Calculated properties

According to MACE-MPA-0 (machine-learned potential), Ba6 Ge1 O2 Sn1 in Fm-3m, #225 has a bulk modulus of 42 GPa.
At the DFT-LDA level, copper monosulfide (CuS) in P63mc, #186 shows a volume of 16.5 Å³ per atom. When CuS (P63/mmc) is measured, the volume is 16.96 Å³/atom (295 K, diffraction).
According to DFT (r2SCAN), Bi2 Cs1 K5 in P3m1, #156 (remark: without LO-TO splitting) has a highest zone-center phonon frequency of 120 cm⁻¹.
According to rev-vdW-DF2, CeLiGe in P63/mmc has a formation energy of -0.54 eV per atom.
At the DFT (PBEsol) level, LiNbO3 in P4mm shows a volume of 12.4 Å³ per atom. In experiments on LiNbO3 (R3c), the volume is 10.55 Å³/atom (diffraction).
According to PET-OMat-S (machine-learned potential), Ir1 Mo1 O6 Ru1 in P3m1, #156 ((0001)-plane biaxial strain: -1%) has a lowest optical phonon at the zone centre (negative if imaginary) of 144.6 cm⁻¹.
According to DFT (PBEsol), Li1 Pb1 Pt1 Y1 in F-43m, #216 (remark: without LO-TO splitting) has a highest zone-center phonon frequency of 312 cm⁻¹.
At the PBEsol+D3(BJ) level, Au1 Cu1 Rb2 Se2 in C2/m, #12 shows a hole mass (harmonic mean over directions) of 0.372 m_e.
According to DFT (r2SCAN), Cu1 H6 Ir1 K2 in P-3m1, #164 ((0001)-plane biaxial strain: -0.5%) has an energy relative to the unstrained cell of 0.123 meV/atom and a mean in-plane stress, positive in tension of -0.297 GPa.
According to MACE-MPA-0 (machine-learned potential), As4 Ga2 In3 Sb1 in R3m, #160 ((0001)-plane biaxial strain: +1%) has an energy relative to the unstrained cell of 1.640 meV/atom and a mean in-plane stress, positive in tension of 0.908 GPa.
According to PET-OMat-S (machine-learned potential), Ag1 Cu3 Ni1 in Cm, #8 has a transverse speed of sound in a polycrystal of 2.123 km/s and an elastic Debye temperature of 304.9 K.
According to hybrid DFT (HSE06), Mo1 Ru2 in Cmcm, #63 has a calculated band gap of 0.00 eV.